crystal	symmetry	system	theory	remark	result	observed
MgO	P63mc	-	SevenNet-l3i5 (machine-learned potential)	-	C44 43.30 GPa; Poisson's ratio (Hill) 0.321; speed of sound (longitudinal, polycrystalline) 8.087 km/s; aggregate shear-wave velocity VS 4.153 km/s; Debye temperature from elastic constants 600.0 K	MgO (Fm-3m): Poisson's ratio = 0.18 (298 K), longitudinal speed of sound = 9.57 km/s; MgO (periclase, Fm-3m): transverse speed of sound = 6.041 km/s (298 K, isotropic average from single crystal, ultrasonic interferometry), Debye temperature = 940 K (approximate value)
Al2 B2 Ba1 O7	R32, rhombohedral	+1.5% isotropic strain within the (0001) plane	GGA-PBEsol	-	cell parameter a 5.092 Å; cell length c 24.10 Å; density ρ 2.991 g cm⁻³; average distance from each atom to its closest neighbor 1.571 Å; d_min(O–first shell) 1.380 Å; longest O–neighbour distance in the first coordination sphere 1.686 Å	unstrained Al2 B2 Ba1 O7 (R32): a = 5.001, c = 24.378 Å
RbGe2AsBr2	P-6m2	-	GGA-PBEsol	-	bulk modulus B 36 GPa	-
ordered Hf0.5Zr0.5	P-6m2, hexagonal	(0001) in-plane biaxial strain of -4.5%, no out-of-plane cell relaxation	GGA-PBEsol	-	mean density of states in a window of roughly ±0.2 eV centred on EF 0.996 states/eV per atom; average vF 3.376 10⁵ m/s; strain energy 72.35 meV atom⁻¹; average in-plane normal stress (+ tensile, − compressive) -12.45 GPa	-
Br1 Mn2 P1	P3m1, trigonal	-	revTPSS	doubtful	mean density of states in a window of roughly ±0.2 eV centred on EF 0.435 states/eV per atom; spin polarisation in the vicinity of the Fermi level -49.11 %	-
KAuO2	Cmcm	-	GGA-PBEsol	doubtful	cell parameter a 4.320 Å	-
As1 In3 Sb2	Imm2, orthorhombic	at p = 2 GPa	GGA-PBEsol	-	longest As–neighbour distance in the first coordination sphere 2.644 Å; relative volume change -3.846 %	-
ordered YIn0.5Ga0.5O3	R3, rhombohedral	-	PBE0	-	computed bandgap 5.22 eV	-
Mo7 Ti1	C2/m, monoclinic	[001] axis strained uniaxially by -3%	rev-vdW-DF2	-	mean density of states in a window of roughly ±0.2 eV centred on EF 0.526 states/eV per atom	-
Al1 In2 N4 Y1	Ama2, orthorhombic	-	GGA-PBEsol	doubtful: it relaxed to a cell whose proportions differ from the given one's by over 8%	conduction-band effective mass 0.13 m_e	-
TiTa2NbCo8	P3m1	-	MACE-MPA-0 (machine-learned potential)	-	mean atomic volume 12.7 Å3/atom	-
ordered AlP0.5Sb0.5	P-4m2, tetragonal	[100] axis strained uniaxially by +2.4%	r²SCAN+SOC	-	computed bandgap 0.73 eV	-
ordered InGa0.5Al0.5O3	P-6m2, hexagonal	-	GGA-PBE	-	E_form -1.94 eV per atom	-
HgAlW2O8	C2/c	-	GGA-PBEsol	-	E_form -2.03 eV per atom	-
SnSi7	Pm	-0.75% biaxial strain in the (100) plane	GGA-PBE	-	mean atomic volume 21.8 Å3/atom	-
LiYVO4	P4/nmm	-	PBE+U	-	net spin moment 0.00 μB/atom	-
wurtzite ZnS	P63mc	+1% biaxial strain in the (0001) plane	HSE06@PBE	-	computed bandgap 3.17 eV	unstrained ZnS (2H, P63mc): band gap = 3.91 eV (2 K, gap at Gamma)
Mg1 O4 Si1 Zn1	Imma, orthorhombic	-	PW91	doubtful	harmonic average of the effective mass of holes over crystal directions 2.250 m_e	-
Ir1 Nb1	Pmma, orthorhombic	lattice fixed to that of WIr	GGA-PBEsol	-	average distance from each atom to its closest neighbor 2.687 Å; mean Nb-site bond distance (CN = 12) 2.757 Å	-
Al1 Cd1	Fd-3m, cubic	-	LDA	-	mean atomic volume 19.4 Å3/atom	-
CdSn3O4	Pmm2	at 6 GPa	PBE+D3(BJ)	-	mean atomic volume 15.3 Å3/atom	-
Au1 Cu1 In2 O4	C2/m, monoclinic	[100] axis strained uniaxially by -2.4%	vdW-DF	-	computed minimum direct band gap 0.546 eV	-
Hf1 Mo1 N2	P-6m2, hexagonal	at p = 9 GPa	MACE-MPA-0 (machine-learned potential)	-	mean atomic volume 10.7 Å3/atom	-
Co1 La2 Ni1 S6	R-3, rhombohedral	-	MACE-MPA-0 (machine-learned potential)	-	C44 22.08 GPa	-
W4S7Se	P3m1	+1.8% shear strain between [1-100] and [0001]	PBE+D3(BJ)	-	computed bandgap 0.76 eV	-
ordered Sc0.875In0.125N	C2/m, monoclinic	-	GGA-PBE	-	computed minimum direct band gap 1.111 eV	-
Pb1 S2 Sn1	P4/mmm, tetragonal	[110], [001] shear strain component = +3%	MACE-MPA-0 (machine-learned potential)	-	wavenumber of the lowest-lying optical phonon at the Brillouin zone centre (negative if imaginary) -104.3 cm^-1	-
Hf1 S1 Se1 Sn2 Te4	-	2D sheet	revPBE	doubtful	vacuum work function 5.01 eV	-
rutile MnF2	P4_2/mnm, tetragonal	-	GGA-PBEsol	-	largest atomic spin magnetic moment 4.416 μB	ordered moment = 5 μB (rutile, for Mn)
In3PAsSb	Imm2	+1.5% biaxial strain in the (100) plane, other dimensions held	AM05	-	computed bandgap 0.00 eV	-
ordered SnS1.5Se0.5	Cm, monoclinic	-	PBE+D3(BJ)	-	total energy with respect to the P21/m-ordered phase 1.295 meV atom⁻¹	-
ordered Si0.25Ge0.75O2	C2, monoclinic	[010] axis strained uniaxially by -1%	GGA-PBEsol	-	mean atomic volume 14.6 Å3/atom	-